Calculated properties

PBE predicts that Co₂Pt₃PdNi₂ (Pmm2) (-2% biaxial strain parallel to (100)) has a cell volume per atom of 13.2 Å³/atom.
SCAN gives PbZnTiO₄ (I4mm) (remark: doubtful) an electron effective mass m* of 1.16 m0.
LDA predicts that SnSiO4 (Pc) (+2% biaxial strain in the (001) plane) has an electron effective mass m* of 0.58 m0.
PBE predicts that Ca₄BiAs (I4mm) (P = 2 GPa) has a minimum optical phonon frequency ω_min at the Γ point (imaginary modes negative) of 70.49 cm-1.
LDA predicts that Sc3AlSi (Pm-3m) has a minimum optical phonon frequency ω_min at the Γ point (imaginary modes negative) of 56.41 cm-1.
PBE gives MgSeO4 (Cmcm) (-1.5% biaxial strain in the (001) plane) a lattice constant a of 5.417 Å, a length of lattice vector b of 8.217 Å, a unit-cell parameter c of 6.752 Å, a ρ of 3.697 g cm⁻³, a mean nearest-neighbor separation of 1.725 Å and a minimum first-shell distance around Mg of 2.033 Å.
LDA (VWN) gives VGeSi (I4mm) a mean density of states in a window of roughly ±0.2 eV centred on E_F of 0.419 states/eV per atom.
PBE gives PbCd₂SSe₂ (Imm2) (remark: doubtful) a harmonic mean of the directional hole effective masses of 1.291 m0.
MACE-MPA-0 (machine-learned potential) predicts that Ni2SeS (P-6m2) has a shear modulus (VRH average) of 11.80 GPa, a Hill Young's modulus E_H of 34.27 GPa, a c11 of 142.7 GPa, a c12 of 105.6 GPa, a c13 of 97.27 GPa and a c33 of 193.7 GPa.
GW (G0W0@PBE) predicts that HfTiO₄ (I4̄m2) has a calculated bandgap of 4.10 eV. Experimentally, HfTiO4 (orthorhombic, Pbcn) has an optical gap of 3.42 eV (film, annealed, indirect allowed transition, XPS Hf:Ti 0.38:0.62, optical absorption).
CHGNet 0.3.0 (machine-learned potential) predicts that Pt₃Pd (Cmmm) (ε_[100] = -0.5%, uniaxial) has an E_strain of 0.110 meV per atom and a σ_uniaxial (tensile > 0) of -0.442 GPa.
PBE gives In₆PAs₄Sb (Pm) (+2% biaxial (001) strain at constant perpendicular cell length) an E_strain of 8.220 meV per atom and a mean in-plane normal stress in the tension-positive convention of 2.092 GPa.
PET-OMat-S (machine-learned potential) predicts that NiCu₄ (R3̄m) (remark: without LO-TO splitting) has a top zone-centre optical mode of 269 cm-1.
HSE06 gives an ultrathin sheet of CdMnCl₄ (uniaxial ΔL/L_0 = +2% along the in-plane direction orthogonal to a shortest lattice vector) an EA of 3.21 eV.
PBEsol gives HfTi₃Si₂Ge₂ (Pm) a formation energy per atom of -0.75 eV atom⁻¹.
PBEsol gives InNbO2Te2 (P21) a cell volume per atom of 20.6 Å³/atom.
PBEsol predicts that Ge₃N₄ (I4̄3d) (-1.5% biaxial strain parallel to (111)) (remark: doubtful) has a harmonic mean of the directional hole effective masses of 1.438 m0.
PBE+D3 predicts that AlPO₄ (I4̄) has a harmonic mean of the directional hole effective masses of 4.094 m0.
r2SCAN predicts that a sheet of WTe2 has an E_vac − E_VBM of 4.87 eV.
LDA gives Cd₂ZnSeTe₂ (Imm2) (+2% biaxial strain parallel to (100)) (remark: doubtful: the gap is so narrow that the bands may be inverted) an electron effective mass m* of 0.04 m0.
revTPSS predicts that Nb₄AlC₃ MAX phase (P = 8 GPa) has a mean density of states in a window of roughly ±0.4 eV centred on E_F of 0.286 states/eV per atom.
rigid-ion Morse (force field) gives Al₂O₃ (R3m) (-2% biaxial strain parallel to (0001)) a cell volume per atom of 8.6 Å³/atom. When unstrained Al2O3 (R-3c) is measured, the volume is 8.50 Å³/atom (diffraction).
GFN1-xTB (tight binding) predicts that ε-Ti₂N (P4₂/mnm) has a cell volume per atom of 12.3 Å³/atom. Experimentally, Ti2N (P42/mnm) has a volume of 12.37 Å³/atom (diffraction).
PBE predicts that HfN (F4̄3m) has a formation energy per atom of -1.46 eV atom⁻¹. As measured, HfN (Fm-3m) has a formation enthalpy of -373.6 kJ/mol, or -1.936 eV/atom (298 K, Kubaschewski thermochemical tables).
MACE-MPA-0 (machine-learned potential) gives CaLaGaO4 (I4mm) a cell volume per atom of 13.1 Å³/atom. As measured, CaLaGaO4 (Pna21) has a volume of 15.49 Å³/atom (diffraction).
WC predicts that L12 Fe3Ni (Pm-3m) (+0.5% uniaxial strain along [001]) has a magnetic moment per atom of 1.43 μB/atom.
PBEsol gives NiCoO₂ (R3̄m) (in the PtCoO₂ lattice) a mean nearest-neighbor separation of 1.919 Å and an average distance from the Ni site to its 2 nearest neighbors of 1.916 Å.
r2SCAN predicts that beta-cristobalite SiO₂ (Fd3̄m) has a cell volume per atom of 16.9 Å³/atom. In experiments on it, the volume is 15.04 Å³/atom (diffraction).
PBE gives Mg₅CdO₆ (Cm) (remark: doubtful: it includes the strain energy of another functional's geometry) a formation energy per atom of -2.32 eV atom⁻¹.
HSE06 gives Mg₄Sn₃SiN₈ (P3m1) a calculated bandgap of 0.87 eV.
PBE predicts that VTaO₄ (Cmmm) has a cell volume per atom of 11.3 Å³/atom.
PBE predicts that NaLaZr₂O₆ (Pmm2) has an electron effective mass m* of 1.00 m0.